Task: estimate the PBEsol+D3(BJ) result for InGaSe2 in P3m1.
Answer: mh* (harmonic average over directions) 0.178 mₑ

Q: What does MACE-MPA-0 (machine-learned potential) give for Nb4GaTe8 in F-43m?
A: The formation energy per atom is -0.48 eV atom⁻¹.

Q: What does revM11 give for K2Au2SeS5 in C2?
A: The calculated E_gap is 7.42 eV.

Task: estimate the r2SCAN+D3(BJ) result for IrTeBr in Pmmn.
Answer: V/N 25.4 A^3/atom

Q: What does HSE06 give for α-silver gallium oxide in R-3m (+1.6% strain applied along the [0001] axis)?
A: The avg. transverse strain εT is -0.322 %.

Task: estimate the PBEsol result for Sr2AuP in R3m (at the lattice parameters of Ba2AuP).
Answer: isotropic shear modulus μ (Hill approximation) 10.80 GPa, modulus of elasticity (Hill average) 26.91 GPa, second-order elastic constant C11 42.37 GPa, second-order elastic constant C12 12.14 GPa and second-order elastic constant C13 5.81 GPa

Q: What does PET-OMat-S (machine-learned potential) give for BeCdHg4Zn2Te8 in Cm (at 2 GPa)?
A: The V/N is 31.4 A^3/atom.

Task: estimate the PBEsol result for La3Cu2Ga4 in C2/m.
Answer: V/N 21.4 A^3/atom

Task: estimate the r2SCAN result for GaIn4As2Sb3 in I-4m2 (+3% strain applied along the [100] axis).
Answer: energy relative to the unstrained structure 5.526 meV per atom and σ (uniaxial, tension positive) 1.911 GPa

Task: estimate the r2SCAN result for Mg3Cd3S4Se2 in P3m1 (at the lattice parameters of Mg3Zn3S4Se2).
Answer: isotropic shear modulus μ (Hill approximation) 8.79 GPa, modulus of elasticity (Hill average) 25.59 GPa, second-order elastic constant C11 105.8 GPa, second-order elastic constant C12 92.50 GPa and second-order elastic constant C13 82.97 GPa

Experimentally, C10H4Cl2N2S (P-1) at ambient pressure has a volume of 13.25 Å³/atom (299 K, diffraction).
Q: What does rVV10 give for C10H4Cl2N2S in P-1 (under 1.5 GPa pressure)?
A: The V/N is 11.5 A^3/atom.

Q: What does r2SCAN give for NaLi3PtO4 in P1?
A: The formation energy per atom is -1.37 eV atom⁻¹.

In the lab, unstrained AuIn2 (Fm-3m) shows a volume of 22.91 Å³/atom (diffraction).
Q: What does r2SCAN give for AuIn2 in Pnma (+2% isotropic strain within the (010) plane)?
A: The V/N is 22.9 A^3/atom.

Q: What does PBEsol give for Li4CaBi2 in R-3m?
A: The lattice parameter a is 4.735 angstrom, the unit-cell parameter c is 24.36 angstrom, the calculated density is 5.115 g/cm3 and the average nearest-neighbor distance is 2.864 angstrom.

Q: What does MGGAC give for praseodymium oxysulfide (Pr2O2S) in P-3m1 (biaxially strained by +1.5% in the (11-20) plane, cell otherwise fixed)?
A: The max. atomic spin moment ms is 1.861 μ_B.

Task: estimate the PBEsol result for Cu2ZnIn2S5 in Cm (remark: doubtful: the gap is so narrow that the bands may be crossed or inverted).
Answer: calculated E_gap 0.02 eV